Crystal, Space group, Case, Method, Remark, Result, measured
Ga₄Al₂As₅N, Pm, "neutral As-on-Ga antisite (site 1 of 4), 24-atom cell, from the pure elements", LDA, doubtful: it includes the strain energy of another functional's geometry, defect formation energy 1.50 eV, -
InAs, Pa3̄, "(001) slab, 3.8 Å film", HSE03, -, ionization potential 5.63 eV, InAs (F-43m): ionisation energy = 5.3 eV (photoemission threshold)
InSb, Pa3̄, -, PBEsol, -, density of states within about 0.4 eV of the Fermi level 0.187 states/eV per atom, -
AgHgLi₆, P4/mmm, -, PBE, -, density 4.243 g/cm³; mean distance to the nearest neighbour 2.807 Å; mean distance from Hg to its 8 nearest neighbours 2.823 Å; mean distance from Ag to its 8 nearest neighbours 2.802 Å, -
wurtzite AlP, P63mc, -, PBEsol, -, theoretical smallest direct gap 2.330 eV, "AlP (cubic, F-43m): smallest direct gap = 3.6 eV (4.2 K, at Γ point)"
In₄NP₂Sb, P4̄m2, "Ge replacing P, 1 in 8", PET-MAD-S 1.6 (machine-learned potential), -, substitution energy 1.24 eV, -
ordered W₀.₅Mo₀.₅SeTe, Pm, "2D sheet, 3 layers", rev-vdW-DF2, doubtful, electron affinity 4.09 eV, -
Al₄GeO₈, C2/m, "Mg replacing Al (6-fold site), 1 in 8", PBEsol, -, net spin moment of the cell 0.999 μB; largest spin moment on one atom 0.191 μB, -
ordered W₀.₂₅Mo₀.₇₅Te₂, Imm2, "neutral missing Te atom (site 1 of 4), 24-atom cell", GLLB-SC, -, theoretical widest gap near the Fermi level 0.360 eV; theoretical gap between filled and empty levels 0.360 eV, -
Zn3AlGaO6, Pm, -, SevenNet-l3i5 (machine-learned potential), -, shear modulus (Hill average) 48.42 GPa; Young's modulus (Hill average) 132.0 GPa; highest zone-centre vibration of the computed cell 716.0 cm⁻¹; energy of mixing from Zn3Ga2O6 and Zn3Al2O6 in the R3m structure 1.329 meV/atom, -
ordered RuGe₀.₇₅Si₀.₂₅, R3, "neutral Ru-on-Si antisite, 32-atom cell, from the pure elements", WC, doubtful: it includes the strain energy of another functional's geometry, defect formation energy 2.84 eV, -
WSSe, P3̄m1, -, PBE, -, theoretical smallest direct gap 1.715 eV, "WSSe (alloy, P63/mmc): optical gap = 1.77 eV (1 layer, micro-photoluminescence peak)"
CoAuSi₂, Pmn2₁, "(010) slab, 16.4 Å film", PBE, -, mean distance to the nearest neighbour 2.350 Å; distance between the film's outermost nuclei 15.00 Å; shortest distance between two atoms 2.230 Å, -
6H-ZnSe, P6₃mc, "Li replacing Zn (site 1 of 3), 1 in 18", PBE, doubtful: it includes the strain energy of another functional's geometry, substitution energy 0.20 eV, -
Ru₂CoCuAl₈, P4/mmm, -, PBE, -, density of states within about 0.4 eV of the Fermi level 0.396 states/eV per atom, -
RuCuAl₄, I422, -, PBEsol, without LO-TO splitting, top optical phonon 367 cm⁻¹, -
FeCo₄, I4/mmm, -, PBEsol, -, lowest optical phonon at the zone centre (negative if imaginary) 118.6 cm⁻¹, -
gray antimony (Sb), -, "(0001) slab, 11.0 Å film", LDA, -, surface energy 0.32 J/m², -
MnS, -, "(001) film, about 12 Å thick", PBEsol, not the ground state, theoretical band gap 0.00 eV, -
Sn3Ge3P7N, P-6, -, MACE-MPA-0 (machine-learned potential), -, energy of formation 0.07 eV per atom, -
PbZnSe₂, R3m, "2D sheet, 2 layers", LDA, doubtful, ionization potential 5.74 eV, -
ordered BiSbS₁.₅Te₁.₅, Cm, "2D sheet, 2 layers", PBE+D3(BJ), doubtful, ionization potential 5.22 eV, -
MgZrTiO₅, Amm2, -, MACE-MPA-0+D3(BJ) (machine-learned potential), -, energy of formation -3.25 eV per atom, -
ilmenite-type ZnGeO3, R-3, "Si substituting for Ge, 1 in 8", PBEsol, -, theoretical widest gap near the Fermi level 2.537 eV; theoretical gap between filled and empty levels 2.537 eV, -
L12 Cu₃Au, -, "neutral Au-on-Cu antisite, 32-atom cell", r2SCAN, -, density of states within about 0.4 eV of the Fermi level 0.280 states/eV per atom, -
ordered Cs₀.₅K₁.₅PdCl₄, Fmmm, -, PET-OMAD-S (machine-learned potential), -, shear modulus (Hill average) 7.40 GPa; Young's modulus (Hill average) 18.59 GPa; highest zone-centre vibration of the computed cell 331.0 cm⁻¹; energy of mixing from Cs2PdCl4 and K2PdCl4 in the P4/mmm structure 5.645 meV/atom; Poisson's ratio (Hill average) 0.255; longitudinal speed of sound in a polycrystal 2.785 km/s, -
TlBiSeTe, R3m, "(112̄0) slab, 8.7 Å film", HSE06@PBE, -, ionization potential 4.88 eV, -
1T'-TaTe₂, C2/m, "2D sheet, 1 layer", LDA, doubtful, density of states within about 0.2 eV of the Fermi level 0.520 states/eV per atom, -
TiSnO₄, I4̄m2, -, LDA, -, theoretical band gap 2.36 eV, -
TiNbRu₄Al₂, R3̄m, -, SevenNet-l3i5 (machine-learned potential), -, elastic constant C44 55.83 GPa; Poisson's ratio (Hill average) 0.362; longitudinal speed of sound in a polycrystal 5.788 km/s; transverse speed of sound in a polycrystal 2.693 km/s; elastic Debye temperature 369.7 K, -
In₃Se₂S, Cm, -, r²SCAN+D3(BJ), -, energy of formation -0.69 eV per atom, -
Si₇P, R3̄m, close pair, PBEsol, doubtful, interaction energy of the pair (negative for attraction) 0.185 eV, -